Ga4P3As [R-3m] (on the lattice of In4P3As) was studied in HSE06, where its calculated band gap equals 0.00 eV. Experiment gives GaP0.75As0.25 (alloy, F-43m) a band gap of 2.12 eV (300 K, indirect, single-crystal epitaxial film, optical measurement).
Within r2SCAN+rVV10, MoTiCN [R3m, #160] (pressure: 7.5 GPa) is found to have a calculated band gap of 0.00 eV.
BaHfN2 [I-42d] (on the lattice of BaTiN2) was studied in GGA-PBEsol, where its calculated band gap equals 2.20 eV. Experimentally, unstrained BaHfN2 (P4/nmm) has a band gap of 2.17 eV (polycrystal, optical absorption edge).
BaNi2Ga2 [C2/m, #12] was studied in PBEsol+DMFT, where its calculated band gap equals 0.00 eV.
SrWO4 [P2/c, #13] was studied in HSE06, where its calculated band gap equals 4.81 eV.
LuTaN2O [Pmc2_1, #26] (same cell size and shape as LaTaN2O) was studied in DD-RSH-CAM, where its calculated band gap equals 2.66 eV.
Within SCAN0, GaAl5P3As3 [Pmm2] is found to have a calculated band gap of 2.70 eV.
RbTe [Pbam, #55] was studied in HSE06, where its calculated band gap equals 1.63 eV.
Within HSE06, Au2InCuSb2 [R3m, #160] is found to have a calculated band gap of 0.00 eV.
Within HSE06, ZrRu4Si3 [P4/mmm] is found to have a calculated band gap of 0.00 eV.
BaZrAs2O8 [C2/m, #12] (same cell size and shape as BaTiAs2O8) was studied in GGA-PBEsol, where its calculated band gap equals 3.82 eV.
BaIrNiCu [R3m, #160] (biaxially strained by +1.6% in the (0001) plane, cell otherwise fixed) was studied in HISS, where its calculated band gap equals 0.00 eV.